r2SCAN+D3 run on Hg4BrCl in R3m, no. 160 finished: magnetization M = 0.00 Bohr magnetons per atom
PBE run on Fe2NaF5 in P2_1/m, no. 11 finished: magnetization M = 0.00 Bohr magnetons per atom
r2SCAN+rVV10 run on zinc hydroxide fluoride in P3m1, no. 156 finished: enthalpy of formation = -1.81 eV atom⁻¹
r2SCAN run on In3Au2CuMg3 in P-62m, no. 189 finished: G-modulus = 32 GPa, Young's modulus of elasticity = 83 GPa
r2SCAN+rVV10 run on dipotassium monosulfide in P6_3/mmc, no. 194 finished: atomic volume = 27.6 Å³/atom; vs experiment: K2S (Fm-3m): volume 33.65 Å³/atom (diffraction)
r2SCAN run on Pa2CrBaCN4 in Immm, no. 71 finished: magnetization M = 0.17 Bohr magnetons per atom
r2SCAN run on NaEuPS4 in Ama2 finished: atomic volume = 23.3 Å³/atom
HSE06 run on barium sulphate in C2/c, no. 15 finished: computed band gap E_g = 7.75 eV
r2SCAN+rVV10 run on AlInP2 in P-4m2, no. 115 finished: computed band gap E_g = 1.85 eV; vs experiment: Al0.5In0.5P (alloy, F-43m): smallest direct gap 2.61 eV (film, 6e+17 carriers per cm³, p-type cladding layer in laser structure, photoreflectance)
r2SCAN run on RuCr2LiO6 in R3, no. 146 finished: density = 5.26 g/cm3, formation energy with respect to competing phases = 50 meV per atom, E_coh = 5.13 eV atom⁻¹
PBE run on AgNa3O2 in Ibam, no. 72 finished: enthalpy of formation = -1.03 eV atom⁻¹
PBEsol run on Mo4GaS8 in F-43m, no. 216 finished: maximum local magnetic moment = 0.15 μB, net magnetization = 0.05 T, modulus of the electron spin polarization P(E_F) = 62 %, ferromagnetic stabilization energy relative to the lowest competing magnetic order = 5 meV per magnetic atom
r2SCAN run on Ti2Cu2In in P4/mbm finished: maximum local magnetic moment = 0.47 μB, net magnetization = 0.00 T, modulus of the electron spin polarization P(E_F) = 0.0 %, ferromagnetic stabilization energy relative to the lowest competing magnetic order = -7 meV per magnetic atom
r2SCAN run on CrLi2S2Cl in R-3m, no. 166 finished: density = 2.86 g/cm3, formation energy with respect to competing phases = 4 meV per atom, E_coh = 3.86 eV atom⁻¹
r2SCAN+rVV10 run on orthorhombic beryllium silicon nitride finished: atomic volume = 8.3 Å³/atom; vs experiment: volume 8.36 Å³/atom (diffraction)
PBEsol run on A15 Ti3Ir in Pm-3n finished: magnetization M = 0.00 Bohr magnetons per atom
r2SCAN run on LiBe2(BO3)F2 in P21 finished: enthalpy of formation = -2.99 eV atom⁻¹
PBE run on Sr2SiO4 in C2/m finished: enthalpy of formation = -2.98 eV atom⁻¹; vs experiment: Sr2SiO4 (Pnma): formation enthalpy -2270.5 kJ/mol (298 K)
G0W0 with spin-orbit coupling run on barium metatantalate in P4/mmm, no. 123 finished: computed band gap E_g = 3.85 eV; vs experiment: BaTa2O6 (orthorhombic): band gap 4.1 eV
HSE06 run on PdSe6I2 in P-1, no. 2 finished: computed band gap E_g = 1.22 eV
PBE run on sodium rhenate(VII) in P-1, no. 2 finished: enthalpy of formation = -1.88 eV atom⁻¹; vs experiment: NaReO4 (I41/a): formation enthalpy -1.826 eV/atom (evaluated thermochemical data)
r2SCAN+rVV10 run on cubic perovskite caesium calcium fluoride finished: density = 4.22 g/cm3, E_coh = 4.92 eV atom⁻¹
PBE run on Ga2CuRh3 in P-3m1, no. 164 finished: atomic volume = 13.6 Å³/atom
r2SCAN run on Na2CaCuF7 in Cmmm finished: magnetization M = 0.00 Bohr magnetons per atom